Calculated properties

Compound, Symmetry, Case, Theory, Remark, Result, experimental value
Fe2O3, C2/m, "double counting: following, bands: pbesol, kelvin: 600, wavelength: 633", "PBEsol+DMFT at 600 K with no U on the anions, paramagnetic, at long wavelengths", -, long-wavelength refractive index from DMFT 1.93, "Fe2O3 (hematite, R-3c): refractive index 3.042 (at 589 nm)"
Rh13Ag3In14, P4/mmm, -, r2SCAN meta-GGA, -, crystal density 10.79 g/cm3; energy relative to competing phases 17 meV per atom; cohesive energy (E_coh) 4.20 eV/atom; density of states at the Fermi level 0.34 per eV per atom, -
ScNiC2, P4/nmm, -, r2SCAN meta-GGA, -, "ρ_ph(300 K) along the most conductive axis 32.43 uOhm cm; ratio of the largest to the smallest principal resistivity 1.02; phonon contribution to the resistivity at 77 K (Ziman formula, r2SCAN meta-GGA) 2.67 uOhm cm; r2SCAN phonon-limited TCR at 300 K 0.445 % per K; τ_Drude (300 K, r2SCAN) 9.8 fs; plasma energy ħω_p (r2SCAN) 3.90 eV", -
Hf3C, Immm, (001) surface, r2SCAN+rVV10, -, surface energy σ 2.19 J m-2, -
LuHfPO2, P3m1, -, r2SCAN+rVV10, -, E_f -2.97 eV/atom, -
Ag2Ni3Mn3FePt(AsO4)2(PO4)4, C2, temperature: 300, Boltzmann equation in r2SCAN+U, without scattering by spins, "κ_l,avg at T = 300 K from r²SCAN+U 1.24 W/m·K; minimum over directions of the lattice thermal conductivity κ_l at 300 K from Boltzmann transport using r2SCAN with a Hubbard U correction 1.09 W/m·K; lattice thermal conductivity anisotropy κ_max/κ_min at 300 K (r2SCAN+U, BTE) 1.26", -
LaAgZnTeO6, P21, -, r2SCAN meta-GGA, -, bulk modulus B 141 GPa, -
CaCdZnSb2, P3m1, "temperature: 300, bands: hse06, carriers: electrons, doping: 19", "AMSET without the carriers' screening of phonons (r2SCAN's bands fitted to HSE06's, with spin-orbit coupling)", -, electron mobility at 300 K (AMSET) 287 cm²/(V s); AMSET-calculated n-type mobility at 300 K along the axis with the second-highest mobility 419 cm²/(V s); relative contribution of polar optical phonons to electron scattering in the pure crystal at 300 K 85 %; electron POP scattering rate at 300 K (undoped crystal) 30.3 per ps; AMSET-calculated mobility at 300 K for an electron concentration of 10¹⁹ cm⁻³ 214 cm²/(V s); n-type electrical conductivity from AMSET at a carrier density of 10¹⁹ cm⁻³ and T = 300 K 343 S/cm, -
NiPtS2 (120), P4_2/m, spin polarization neglected, r2SCAN meta-GGA, -, surface energy σ 0.93 J m-2, -
SbPO4, P2_1/m, -, r2SCAN+rVV10, -, bulk modulus B 46 GPa, "bulk modulus 36 GPa (monoclinic layered, 300 K, high-pressure powder XRD)"
NiPt3O6, Cmmm, -, r2SCAN+U, -, E_f -0.82 eV/atom, -
Ti4O5, I4/m, "double counting: following, kelvin: 600", r2SCAN+DMFT at 600 K, -, "spectral weight on magnetic ions normalised to the total at the poorer edge of the DMFT energy gap, assigned 0 if there is no gap or a broad band sets it 0.00 %", -